Sr4ScNbO8 (strontium scandium niobium oxide) (C2/m) was studied in MACE-MPA-0 (machine-learned potential), where its E_form equals -3.11 eV atom⁻¹.
intermetallic TaMn4Al8 (I4/mmm) was studied in DFT (PBE), where its atomic volume equals 13.9 Å³ per atom.
RuIrSi4 (ruthenium iridium silicide) (R-3m) was studied in DFT (PBEsol), where its mass per unit volume equals 7.521 g cm⁻³, its average nearest-neighbor distance equals 2.451 angstrom, its lattice parameter a equals 3.825 angstrom, its cell length c equals 21.21 angstrom and its average distance from the Ir site to its 8 nearest neighbors equals 2.465 angstrom.
Al2As3Ga2Sb (Cm) was studied in DFT (PBE), where its atomic volume equals 25.1 Å³ per atom.
Al2CS (R3m) was studied in DFT (PBEsol) (remark: without LO-TO splitting), where its maximum zone-center phonon frequency (no LO-TO splitting) equals 730 1/cm.
A nanosheet of BiSbSnTe4 (isotropic in-plane strain of +1.5%) was studied in WC, where its electron effective mass m* equals 0.10 m₀.
Within optB86b-vdW, NbVO4 (niobium vanadium oxide) (Cmmm) (remark: not the ground state) is found to have a maximum atom-resolved spin moment of 1.328 μ_B.
A nanosheet of rhenium ditelluride was studied in DFT (PBEsol) (remark: doubtful), where its near-Fermi-level density of states (DOS, window half-width ≈ 0.2 eV) equals 0.702 states/eV per atom.
In experiments on Al (Fm-3m), the volume is 16.60 Å³/atom (diffraction). Within DFT (PBE), aluminum is found to have an atomic volume of 16.3 Å³ per atom.
CdSe (Fm-3m) (started as Pnma) was studied in SevenNet-0 (machine-learned potential), where its energy relative to the rock-salt phase equals 0.00 meV atom⁻¹.
Al2PAs (R3m) (-1.2% biaxial strain in the (0001) plane) was studied in PET-OMat-S+D3(BJ) (machine-learned potential), where its total energy per atom referenced to zero strain equals 3.381 meV atom⁻¹ and its average in-plane normal stress (+ tensile, − compressive) equals -2.155 GPa.
Sr2ZrTiO6 (I4/m) was studied in DFT (PBE), where its minimum optical phonon frequency ω_min at the Γ point (imaginary modes negative) equals -38.45 1/cm, its average electronic part of the relative permittivity equals 5.339, its direction-averaged n(0) equals 2.311 and its optical anisotropy Δn (n_e − n_o) equals 0.017.
IMn2P (P-6m2) was studied in PET-OMat-S (machine-learned potential) (remark: not the ground state), where its bulk elastic modulus equals 19 GPa.
Br4Cs6O (R-3c) (+0.8% biaxial strain parallel to (0001)) was studied in HSE06+D3(BJ), where its calculated direct band gap equals 2.872 eV.
intermetallic Au3Ga (Pm-3m) was studied in DFT (LDA), where its E_form equals -0.06 eV atom⁻¹.
Within DFT (r2SCAN), hafnium silicate (P2) ([010] axis strained uniaxially by -0.75%) is found to have a longest center-to-vertex distance in the Si coordination polyhedron of 1.629 angstrom and a ⟨ε_⊥⟩ of 0.330 %.